Within r2SCAN, NiCu2Al(100) (I-4m2) (9.1 Å slab) is found to have an average DOS within approximately ±0.2 eV of the Fermi level of 0.442 states/eV per atom.
Within PBEsol, SrCuBiSe3 (P2_1/m) is found to have a minimum optical phonon frequency ω_min at the Γ point (imaginary modes negative) of 35.85 1/cm.
Within optB88-vdW, Hg2ZnS3(010) (Cmc2_1) (3.5 Å slab) (remark: doubtful: it includes the strain energy of another functional's geometry) is found to have a surface energy of 0.34 J/m^2.
The (110) surface of SnGe2Se2Te (Cmc21) (5.7 Å film) was studied in PBEsol, where its ionization energy equals 4.27 eV.
Within MACE-MPA-0 (machine-learned potential), the (110) surface of MgAuIn (F-43m) (6.8 Å film) is found to have a surface energy of 0.61 J/m^2.
Within TPSS, KAuSe (Cmcm) (remark: doubtful: it includes the strain energy of another functional's geometry) is found to have a heat of formation of -0.69 eV atom⁻¹.
Ti4CuAg11 (Pm-3m) was studied in EAM (force field), where its volume equals 17.4 Å³ per atom.
Measurements on B3Si (Imma) find a band gap of 2.0 eV (diffuse reflectance). Within r²SCAN+D3(BJ), B3Si (Imma) is found to have a calculated largest eigenvalue gap in the neighborhood of the Fermi level of 1.515 eV and a calculated energy of the lowest unoccupied state relative to the highest occupied state of 1.515 eV.
ordered SiSe0.25S0.75 (P1) was studied in PET-OMAD-S (machine-learned potential) (remark: doubtful: it includes the strain energy of another functional's geometry), where its ΔE_mix vs. Cmc21 SiSe and Cmc21 SiS equals 3.032 meV atom⁻¹.
Within PBEsol, Ag4Hg2Ge2Te3SSe4 (P1) is found to have a density ρ of 6.513 g/cm^3, a nearest-neighbor distance averaged over all atoms of 2.494 Å, a unit-cell edge length a of 7.330 Å, a b lattice parameter of 7.334 Å, a lattice constant c of 8.604 Å and an avg. distance from S to its 4 NNs of 2.480 Å.
Within HSE06, Y4As3Te (Pmmm) is found to have an average DOS within approximately ±0.4 eV of the Fermi level of 0.212 states/eV per atom.
ZrRhAs (P-62m) was studied in r2SCAN, where its bulk modulus equals 182 GPa.
Within r2SCAN, Ti on the Mo site (TiMo) in Chevrel-phase Mo6BiSe8 (1-in-12 replacement) (remark: doubtful: the cells may differ in a second way, such as a distortion that only some of them made, so their differences needn't come from the stated change) is found to have a unit-cell edge length a of 9.770 Å, a lattice constant c of 11.73 Å and a per-atom volume change ΔV/V0 of 2.793 %.
Within r2SCAN, Y4Cu4O4Se3S (I4mm) is found to have a heat of formation of -2.21 eV atom⁻¹.
Within r2SCAN, P on the Sb site (PSb) in Ga4GeSb2Te (I-42m) (1-in-10 replacement) is found to have a calculated largest eigenvalue gap in the neighborhood of the Fermi level of 0.558 eV and a calculated energy of the lowest unoccupied state relative to the highest occupied state of 0.558 eV.
PtGaGe(110) (F-43m) (6.3 Å slab) was studied in v2-sregTM (remark: doubtful), where its average DOS within approximately ±0.2 eV of the Fermi level equals 0.348 states/eV per atom.
Within r2SCAN, Li on the Ta site (LiTa) in Ba2LaTaO6 (R-3) (1-in-4 replacement) is found to have a ΔE_sub of 13.51 eV.
Within HSE06, BeAs2 (P2_1/c) is found to have a calculated direct band gap of 1.500 eV.
Within BEEF-vdW, a neutral Rh-on-Au antisite defect (RhAu) in SrRhAuGa2 (P4/nmm) (30-atom cell, chemical potentials of the pure elements) (remark: doubtful: it includes the strain energy of another functional's geometry) is found to have a defect formation enthalpy ΔHf of -0.38 eV.
Within HSE06+D3, CuTeSeCl (P21/c) is found to have a calculated band-gap energy of 2.02 eV.
Within HSE06, a neutral K vacancy (VK) (site 2 of 2) in K3ZrTa2O9 (P-3m1) (cell size N_atoms = 45) is found to have an average DOS within approximately ±0.4 eV of the Fermi level of 0.376 states/eV per atom.
Within r2SCAN, YNbO4 (P2/c) is found to have an average electron effective mass of 1.93 m_0.
Sc2BiSe(11-20) (R3m) (7.8 Å slab) was studied in MS-PBEl (remark: doubtful: it includes the strain energy of another functional's geometry), where its surface energy equals 0.77 J/m^2.
Within HSE12s, a nanosheet of Pb5S2I6 (C2/m) (2L) is found to have an ionization energy of 6.33 eV.